Co2HfSnO6 (space group R3) was studied in r2SCAN+U+rVV10, where its computed bandgap energy equals 2.66 eV.

Within DFT-r2SCAN, LuFe3CoB (space group P6/mmm) is found to have a computed bandgap energy of 0.00 eV.

Tl3FeI5 (space group P21/m) was studied in r2SCAN+U+rVV10, where its computed bandgap energy equals 1.42 eV.

Er2Fe15Co2 (space group R-3m) was studied in DFT-r2SCAN (remark: 4f levels left out), where its computed bandgap energy equals 0.00 eV.

Within DFT-r2SCAN, KBa5Hf4OsTcO18 (space group P2/m) is found to have a computed bandgap energy of 0.79 eV.

Within DFT-r2SCAN, Na5Hf3Ti4Te14 (space group R-3m) is found to have a computed bandgap energy of 0.00 eV.

Within DFT-HSE06, BeAl2O4 (space group P-3m1) is found to have a computed bandgap energy of 8.37 eV. When BeAl2O4 (Pnma) is measured, the band gap is 9.0 eV (single crystal, 300 K, estimate from VUV reflection and luminescence excitation spectra).

Ba2TiSi2O8 (space group P4bm) was studied in DFT-HSE06, where its computed bandgap energy equals 5.92 eV.